compound & space group & system & method & cell volume per atom [Å³ per atom] & observed \\
\hline
PtAu & Cmmm & - & PET-OMAD-S (machine-learned potential) & 16.1 & - \\
cubic RaCaScBiO$_{6}$ & No. 216 & - & LAK & 14.9 & - \\
cubic Co$_{2}$Sn$_{3}$Pb & No. 224 & - & r²SCAN & 20.1 & - \\
cubic Zr$_{6}$PtSn & No. 200 & - & WC & 20.4 & - \\
monoclinic PdSi (palladium monosilicide) & No. 12 & - & HSE & 15.0 & PdSi (Pnma): volume = 14.65 Å³/atom (diffraction) \\
GeSi2 & P-3m1 & -2.4% biaxial strain in the (0001) plane & SevenNet-0 (machine-learned potential) & 20.8 & - \\
tetragonal BaSr$_{3}$Pd & No. 107 & - & r2SCAN+SOC & 47.9 & - \\
ReFe4Co4Ni & P4mm & - & GGA-PBEsol & 11.2 & - \\